Computed values

* HfSiO₄ (space group F4̄3m, cubic), +2% isotropic strain within the (111) plane: HSE06@PBE calculated minimum direct band gap 6.296 eV
* LaScO₃ (space group P3m1, trigonal): GW (G₀W₀@PBE) calculated minimum direct band gap 5.588 eV [expt.: LaScO3 (Pnma): band gap 6.0 eV (onset of optical conductivity)]
* ThTe₃, free-standing 2D crystal: r²SCAN calculated minimum direct band gap 1.265 eV
* ordered Sc₀.₅In₀.₂₅Al₀.₂₅N (space group I4̄m2, tetragonal), -0.8% isotropic strain within the (100) plane: PBE0 calculated minimum direct band gap 3.494 eV
* SrAl2HfO6 (space group Imm2), +1.6% biaxial strain in the (001) plane, other dimensions held: GGA-PBE calculated minimum direct band gap 4.103 eV
* In2O3 (space group R-3): WC calculated minimum direct band gap 1.186 eV [expt.: In2O3 (Ia-3): band gap 2.7 eV]
* ordered Mg₀.₅Zn₀.₅O (space group P3m1, trigonal), +1.5% isotropic strain within the (0001) plane: HSE06@PBE calculated minimum direct band gap 3.691 eV [expt.: Mg0.5Zn0.5O (alloy, P63mc): band gap 4.5 eV (film)]
* Pb4HfZrSn2O12 (space group Amm2), +1% biaxial strain in the (100) plane, other dimensions held: r²SCAN calculated minimum direct band gap 2.878 eV
* ordered SrTi₀.₅Zr₀.₅O₃ (space group P4/mmm, tetragonal): HSE calculated minimum direct band gap 3.984 eV
* TiO₂-II, under uniaxial strain of +0.8% in the [001] direction: PW91 calculated minimum direct band gap 2.598 eV [expt.: unstrained TiO2 (anatase, I41/amd): smallest direct gap 3.98 eV (experiment quoted from earlier work)]
* cubic LaAlO₃, under uniaxial strain of -3% in the [110] direction: PBE0@PBE calculated minimum direct band gap 5.711 eV [expt.: unstrained LaAlO3 (R-3c): band gap 5.6 eV (single crystal, optical measurement)]
* ordered Sn₀.₅Ge₀.₅S₀.₅Se₀.₅ (space group P2₁/m, monoclinic), (001) in-plane biaxial strain of -1.5%, no out-of-plane cell relaxation: r²SCAN calculated minimum direct band gap 1.021 eV
* InS, free-standing 2D crystal, +0.8% in-plane uniaxial strain perpendicular to the shortest lattice vector: GGA-PBE calculated minimum direct band gap 1.742 eV
* ordered Mg₀.₂₅Zn₀.₇₅S (space group P4̄3m, cubic): LDA calculated minimum direct band gap 2.013 eV [expt.: Mg0.25Zn0.75S (alloy, P63mc): band gap 3.95 eV (film, 300 K, optical transmission)]
* Na₂GeO₃ (space group Cmc2₁, orthorhombic), 15 GPa: HSE06@PBE calculated minimum direct band gap 5.543 eV
* InGaN2 (space group Cm), -3% uniaxial strain along [001]: HSE06@PBE calculated minimum direct band gap 1.539 eV [expt.: In0.5Ga0.5N (alloy, wurtzite, P63mc): band gap 1.75 eV (film, 295 K, optical absorption)]
* PbFCl-type LaOCl: HSE06@PBE calculated minimum direct band gap 6.391 eV
* MgBeO2 (space group P3m1), +1.5% uniaxial strain along [1-100], other dimensions held: GGA-PBEsol calculated minimum direct band gap 4.416 eV
* SnSe₂, free-standing 2D crystal: LDA calculated minimum direct band gap 1.072 eV
* willemite-II Si₃N₄, +0.5% isotropic strain within the (111) plane: HSE06@PBE calculated minimum direct band gap 5.684 eV [expt.: unstrained Si3N4 (cubic spinel, Fd-3m): band gap 4.8 eV (powder, soft X-ray absorption and emission spectroscopy)]
* CsSrBr3 (space group Cm), on the lattice of CsSrI3: GGA-PBEsol (remark: doubtful: the cells may differ in a second way, such as a distortion that only some of them made, so their differences needn't come from the stated change) calculated minimum direct band gap 3.976 eV
* cubic BaTiO₃, -0.75% isotropic strain within the (001) plane: GW (G₀W₀@LDA) calculated minimum direct band gap 3.284 eV [expt.: unstrained BaTiO3 (Pm-3m): band gap 3.41 eV (thermal gap from high-temperature equilibrium conductivity (above 600 C), conductivity minimum vs PO2)]
* ordered TiSi₀.₅Ge₀.₅N₂O (space group P1, triclinic), +1% isotropic strain within the (001) plane: PBE0 calculated minimum direct band gap 4.538 eV
* ZnO (space group P6₃/mmc, hexagonal): vdW-DF calculated minimum direct band gap 1.058 eV [expt.: ZnO (P63mc): band gap 3.4 eV (0 K)]
* cubic K₃Bi (space group Fm3̄m, cubic): HSE06@PBE calculated minimum direct band gap 0.740 eV
* β-SbO₂, under uniaxial strain of -3% in the [100] direction: AM05 calculated minimum direct band gap 2.357 eV [expt.: unstrained SbO2 (Pna21): band gap 3.26 eV (powder, UV-vis absorption at room temperature)]
* ordered Sn₀.₅Si₀.₅O₂ (space group P2₁, monoclinic), under uniaxial strain of +3.6% in the [100] direction: mBJ calculated minimum direct band gap 4.712 eV
* ordered In₀.₂₅Ga₀.₂₅Al₀.₅N (space group Cm, monoclinic): SCAN calculated minimum direct band gap 2.288 eV
* ordered Ge₀.₅Si₂.₅N₄ (space group Pm, monoclinic), +1.5% isotropic strain within the (010) plane: LDA calculated minimum direct band gap 3.888 eV
* RbGeBrI₂ (space group Cm, monoclinic), under uniaxial strain of +2.4% in the [001] direction: PBE+D3(BJ) calculated minimum direct band gap 0.866 eV
* PbSn₃O₄ (space group Cm, monoclinic): r2SCAN+rVV10 calculated minimum direct band gap 1.728 eV
* HfSnSe4 (space group P-3m1): HSE calculated minimum direct band gap 1.645 eV